Calculated properties

Q: What does LDA give for IrN2 (iridium pernitride) (No. 14) (uniaxial strain ∥ [010]: -0.5%)?
A: The calculated VBM–CBM gap is 0.32 eV.

Q: What does PBEsol give for CaTiPb2O6 (P4mm) (+0.75% biaxial strain in the (001) plane)?
A: The calculated VBM–CBM gap is 0.64 eV.

Task: estimate the HSE06+D3 result for paraguanajuatite (bismuth selenide).
Answer: calculated VBM–CBM gap 0.92 eV
As measured, it has a band gap of 0.3 eV (quintuple-layer structure, ARPES).

Task: estimate the PBEsol result for LaRhSi2 (Cmcm) (+2% uniaxial strain along [010]).
Answer: mean atomic volume 18.9 Å³/atom

Task: estimate the revTPSS result for SrInAs (No. 187).
Answer: mean atomic volume 28.3 Å³/atom

Task: estimate the HSE06 result for AlB2 (aluminum diboride) (No. 191) (uniaxial strain ∥ [11-20]: +2%).
Answer: mean atomic volume 8.6 Å³/atom

Task: estimate the PBEsol result for ordered Mg0.25Zn0.75Te (No. 156) (remark: without LO-TO splitting).
Answer: highest phonon wavenumber at q = 0 (without LO–TO splitting) 282 cm⁻¹

Task: estimate the HSE06 result for rock-salt barium oxide (No. 225).
Answer: mean atomic volume 21.1 Å³/atom

Q: What does r2SCAN give for Mn2RuGa3 (No. 123)?
A: The mean atomic volume is 14.2 Å³/atom.

Q: What does LDA give for AuAg2Sn2 (Pmma) (on the lattice of AuCo2Sn2)?
A: The density of states within about 0.2 eV of the Fermi energy is 0.311 states/eV per atom.

Q: What does BEEF-vdW give for NbV4Rh5 (No. 123)?
A: The calculated VBM–CBM gap is 0.00 eV.

Task: estimate the HSE06+D3(BJ) result for HfSnO4 (No. 164).
Answer: calculated minimum direct energy gap 3.759 eV

Task: estimate the PBEsol result for AlNiO3 (R3c).
Answer: calculated VBM–CBM gap 0.00 eV

Task: estimate the r2SCAN+rVV10 result for CGa4Cl6O (R3m).
Answer: mh* (harmonic average over directions) 1.120 m_0

Task: estimate the PET-OMat-S (machine-learned potential) result for Y2MnZrS6 (No. 146) (under biaxial strain of +0.8% in the (10-10) plane).
Answer: elastic strain energy 0.741 meV atom⁻¹ and ⟨σ∥⟩ (tension positive) 0.650 GPa

Task: estimate the LDA result for Ta3W2Mo3 (Pmmm) (remark: doubtful: it includes the strain energy of another functional's geometry).
Answer: E_f -0.12 eV atom⁻¹

Task: estimate the B1WC result for CdSiO3 (cadmium metasilicate) (No. 148).
Answer: calculated VBM–CBM gap 3.91 eV
Measurements on CdSiO3 (P21/c) find a band gap of 5.1 eV (powder, 10 K, synchrotron UV-VUV luminescence excitation edge).

Q: What does HSE06+D3(BJ) give for C18H4Cl4As4S4 (No. 2) (uniaxial strain ∥ [001]: +3%)?
A: The calculated VBM–CBM gap is 1.43 eV.

Task: estimate the HSE06 result for Pd5AuIn3 (No. 193) (at p = 2.5 GPa).
Answer: calculated VBM–CBM gap 0.00 eV

Task: estimate the SCAN result for CaZnCdWO6 (R3) (remark: doubtful: it includes the strain energy of another functional's geometry).
Answer: E_f -2.22 eV atom⁻¹

Q: What does LDA (VWN) give for ordered InSe0.5S0.5 (No. 160)?
A: The calculated VBM–CBM gap is 0.38 eV.

Task: estimate the HSE06 result for NbB3 (R-3m).
Answer: density of states within about 0.2 eV of the Fermi energy 0.064 states/eV per atom

Q: What does HSE06 give for AuPTe (No. 8) (uniaxial strain ∥ [010]: +2.4%)?
A: The density of states within about 0.2 eV of the Fermi energy is 0.211 states/eV per atom.

Q: What does mTASK give for Mn3Sn (Pm-3n) (on the lattice of V3Sn)?
A: The magnetization M is 2.90 μ_B/atom.